Calculated properties

## LiGaTe2 (lithium gallium telluride) (R3m), (11-20)-oriented surface, 6.6 Å film
r2SCAN meta-GGA results
calculated min. direct gap: 1.357 eV
experimental value: bulk LiGaTe2 (chalcopyrite, I-42d): band gap = 2.31 eV

## HfVMo2 (P2/m), Ta substituting for vanadium, 25% Ta
rev-vdW-DF2 results
DOS within ~0.4 eV of EF: 1.003 states/eV per atom

## wurtzite aluminum nitride, (11-20)-oriented surface, 4.7 Å film
MEAM (force field) results
specific surface energy: 1.80 J/m²

## GeSiC (P3m1)
DFT (PBEsol) results
DOS within ~0.2 eV of EF: 0.184 states/eV per atom

## AgAl (R-3m), (10-10)-oriented surface, 5.1 Å film
DFT (PBEsol) results
work function Φ: 4.40 eV

## TeSe5 (P1), neutral vacancy on the Se sublattice (site 2 of 5), 30-atom cell, Se-rich
PBE+D3(BJ) results
remark: doubtful: it includes the strain energy of another functional's geometry
formation enthalpy: 1.20 eV

## Nb2MoN3 (P-6m2), S substituting for N (next to 3 Mo and 3 Nb), 1 in 12
DFT (PBEsol) results
energy of substitution: 2.03 eV

## Sb2Se3 (antimony triselenide) (Pnma)
PBE+D3(BJ) results
mean atomic volume: 26.4 Å3/atom
experimental value: volume = 27.09 Å³/atom (diffraction)

## TiSn2SSe5 (Cm)
DFT-LDA results
DOS within ~0.2 eV of EF: 0.319 states/eV per atom

## CuInSe2 (P3m1), Cd substituting for In, under +1% of biaxial strain in the (0001) plane (on the ordered crystal's own axes), 11.1% Cd
DFT-LDA results
calculated occupied-unoccupied gap: 0.000 eV

## TaNb2VO8 (P-1)
r2SCAN meta-GGA results
net spin moment: 0.33 μ_B/atom

## A15 Nb3Al (Pm-3n), W substituting for Nb, 1 in 24
DFT (PBE) results
DOS within ~0.4 eV of EF: 1.228 states/eV per atom

## SnO2 (stannic oxide) (P3121)
MACE-MPA-0 (machine-learned potential) results
B0: 5 GPa
experimental value: SnO2 (rutile, P42/mnm): bulk modulus = 211.73 GPa (298 K, isothermal, Hill average from single-crystal constants, ultrasonic pulse)

## GeSi3H, sheet, with Br for the outermost H
DFT (PBEsol) results
CBM depth below vacuum: 4.86 eV

## Hf4NbN5 (R-3m)
AM05 results
DOS within ~0.4 eV of EF: 0.309 states/eV per atom

## InGaAl2P3As (Pm)
DFT (PBEsol) results
average bond length from Ga to its 4 closest atoms: 2.384 Å
average bond length from In to its 4 closest atoms: 2.530 Å